Computed values

[r2SCAN+D4] CH3SCl3 (P-1): heat of formation = -0.28 eV atom⁻¹
[DFT (r2SCAN)] layered LiMnO₂: heat of formation = -2.19 eV atom⁻¹ [measured: LiMnO2 (Pmmn): formation enthalpy = -839.4 kJ/mol (powder, 300 K)]
[DFT (r2SCAN)] Br1 Cl1 F2 Pb2 (No. 11): heat of formation = -1.94 eV atom⁻¹
[DFT (r2SCAN)] F3 Ga1 Rb1 (No. 225): heat of formation = -2.74 eV atom⁻¹
[DFT (r2SCAN)] Ca7 O18 Sb2 Zr3 (No. 143): heat of formation = -3.09 eV atom⁻¹
[r2SCAN+rVV10] Ba1 P3 Rh3 (No. 69): heat of formation = -0.98 eV atom⁻¹
[DFT (PBE)] Fe1 Gd1 Ge2 La1 (No. 12): heat of formation = -0.62 eV atom⁻¹
[DFT (PBE)] B2 K1 O6 Sb1 (No. 9): heat of formation = -2.02 eV atom⁻¹
[DFT (r2SCAN)] Mg5 Pr1 Pt3 (No. 38): heat of formation = -0.78 eV atom⁻¹
[r2SCAN+rVV10] C4 Na3 Pd2 Rb1 (No. 156): heat of formation = 0.06 eV atom⁻¹
[DFT (r2SCAN)] AcBiFe2O6 (Cm): heat of formation = -2.13 eV atom⁻¹
[DFT (r2SCAN)] Lu2 P4 Y3 (No. 12): heat of formation = -1.61 eV atom⁻¹
[DFT (PBE)] Bi2 Cs1 (No. 194): heat of formation = -0.28 eV atom⁻¹
[hybrid DFT (HSE06)] Ga1 Lu1 O3 (No. 194): heat of formation = -2.81 eV atom⁻¹
[r2SCAN+rVV10] Br3 Li1 Tl2 (No. 63): heat of formation = -1.20 eV atom⁻¹
[DFT (r2SCAN)] Au5 Pd4 Sn3 (No. 123), treated as non-magnetic: heat of formation = -0.24 eV atom⁻¹
[DFT (PBE)] Si2 Sr1 (No. 212): heat of formation = -0.36 eV atom⁻¹ [measured: Si2 Sr1 (I41/amd): formation enthalpy = -120.9 kJ/mol (298 K, Knudsen effusion mass spectrometry and weight loss)]
[DFT (r2SCAN)] LuPt2Al2 (P4/nmm): heat of formation = -1.16 eV atom⁻¹
[DFT (r2SCAN)] C1 Ge1 Ta1 W1 (No. 186): heat of formation = -0.18 eV atom⁻¹
[DFT (PBE)] body-centered cubic Ta: heat of formation = 0.00 eV atom⁻¹
[r2SCAN+U] La1 Mn1 O3 (No. 14): heat of formation = -3.01 eV atom⁻¹ [measured: La1 Mn1 O3 (Pnma): formation enthalpy = -1425 kJ/mol, or -2.954 eV/atom (298.15 K, experimental standard enthalpy)]
[r2SCAN+rVV10] V2TeI2 (P-3m1): heat of formation = -0.71 eV atom⁻¹
[DFT (r2SCAN)] Ni1 S8 Zr4 (No. 156): heat of formation = -1.64 eV atom⁻¹
[DFT (r2SCAN)] B1 Mg2 O5 Sc1 (No. 10): heat of formation = -3.15 eV atom⁻¹